ZrWN2 [P3m1] was studied in PBE, where its cell volume per atom equals 11.2 Å³/atom.

Experimentally, SiC (R3m) has a volume of 10.35 Å³/atom (diffraction). SiC [Imm2, orthorhombic] was studied in GFN1-xTB (tight binding), where its cell volume per atom equals 11.5 Å³/atom.

CuGeSb₂S₅ [P3m1, trigonal] (+0.5% (0001) biaxial strain) was studied in LDA, where its cell volume per atom equals 19.5 Å³/atom.

Within PBE, hafnium tantalum niobium oxide (HfTa₂NbO₈) [Imm2, orthorhombic] is found to have a cell volume per atom of 12.2 Å³/atom.

In the lab, GaP (F-43m) shows a volume of 20.24 Å³/atom (diffraction). Within PBEsol, GaP [P-6m2] is found to have a cell volume per atom of 17.3 Å³/atom.

Al₄C₂Ge [R3m, rhombohedral] (pressure: 1.5 GPa) was studied in PET-OMAD-S (machine-learned potential), where its cell volume per atom equals 14.0 Å³/atom.

the Mn-Fe-Pt-Ni compound Mn₂FePtNi₁₂ [Pmmm, orthorhombic] (-2% (010) biaxial strain) was studied in MACE-MPA-0 (machine-learned potential), where its cell volume per atom equals 11.4 Å³/atom.

Within LDA, InAlBN₃ [P3m1, trigonal] is found to have a cell volume per atom of 10.3 Å³/atom.

Within SevenNet-0 (machine-learned potential), tungsten platinum silicide (W₃PtSi₅) [Imm2, orthorhombic] is found to have a cell volume per atom of 14.2 Å³/atom.

Within GFN1-xTB (tight binding), MoWS2Se2 [P-6m2] is found to have a cell volume per atom of 18.2 Å³/atom.

Within MACE-MPA-0 (machine-learned potential), lanthanum yttrium aluminum oxide (LaYAl₂O₆) [Imm2, orthorhombic] (+1% (001) biaxial strain) is found to have a cell volume per atom of 11.0 Å³/atom.

zinc-blende AlP (+0.8% (001) biaxial strain) was studied in PBEsol+D3(BJ), where its cell volume per atom equals 20.1 Å³/atom.

Within PBE, ScMn2SbO6 [Fm-3m] (remark: not the ground state) is found to have a cell volume per atom of 12.7 Å³/atom.

Within PBE, PbSc₂B₂O₇ [R32, rhombohedral] is found to have a cell volume per atom of 17.1 Å³/atom.

Ga₃PSb₂ [I4̄m2, tetragonal] was studied in PBEsol, where its cell volume per atom equals 25.5 Å³/atom.

Within PBE, calcium tungsten nitride (Ca₂WN₂) [C2/m, monoclinic] (+3% (100) biaxial strain) is found to have a cell volume per atom of 17.7 Å³/atom.

strontium titanium ruthenium oxide (Sr₂TiRuO₆) [I4/m, tetragonal] was studied in PBEsol, where its cell volume per atom equals 11.8 Å³/atom.

Experiment gives Ge (Fd-3m) a volume of 22.64 Å³/atom (298 K, diffraction). Within PBEsol, 4H-Ge [P6₃/mmc, hexagonal] is found to have a cell volume per atom of 22.8 Å³/atom.

Within PBE, the Ti-W-Ni-Al compound Ti₃WNi₂Al₆ [P2/m, monoclinic] is found to have a cell volume per atom of 14.8 Å³/atom.

Hf4Ni7Ge6 [Im-3m] (+1.5% biaxial strain in the (001) plane) was studied in PBEsol, where its cell volume per atom equals 14.2 Å³/atom.

Within LDA, ilmenite MgSnO₃ is found to have a cell volume per atom of 11.0 Å³/atom.

Within PBEsol, Sn5Ge3 [Cm] (+3% uniaxial strain along [010]) is found to have a cell volume per atom of 30.4 Å³/atom.

Within PBE, cobalt platinum nickel silicide (CoPtNi₂Si₄) [Pm, monoclinic] (uniaxially strained by +1.6% along [100]) is found to have a cell volume per atom of 12.9 Å³/atom.

Within PBEsol, potassium magnesium phosphide (KMgP) [P4/nmm, tetragonal] (-4.5% (110) biaxial strain) is found to have a cell volume per atom of 22.8 Å³/atom.

Within PBEsol, B5AlN6 [R3] is found to have a cell volume per atom of 6.6 Å³/atom.

Within PET-OMAD-S (machine-learned potential), indium gallium antimonide (InGa₃Sb₄) [R3m, rhombohedral] is found to have a cell volume per atom of 30.0 Å³/atom.

Within PBEsol, SnGe₂Si₃N₈ [Pm, monoclinic] is found to have a cell volume per atom of 11.9 Å³/atom.

CoZrN2Cl [F222] (+1.2% biaxial strain in the (001) plane) was studied in PBEsol, where its cell volume per atom equals 14.8 Å³/atom.

TiPtSiGe [Pmn2₁, orthorhombic] (uniaxially strained by +3% along [100]) was studied in SCAN, where its cell volume per atom equals 15.7 Å³/atom.

In the lab, InTe (Fm-3m) shows a volume of 29.22 Å³/atom (diffraction). indium telluride (InTe) [R3m, rhombohedral] was studied in r2SCAN+D3(BJ), where its cell volume per atom equals 36.0 Å³/atom.

Within Stillinger-Weber (force field), CdHgZn2S4 [P3m1] (+1% biaxial strain in the (0001) plane) is found to have a cell volume per atom of 22.5 Å³/atom.

tungsten molybdenum nitride (WMoN₂) [P3̄m1, trigonal] (+2.4% (0001) biaxial strain) was studied in PET-OMat-S (machine-learned potential), where its cell volume per atom equals 10.5 Å³/atom.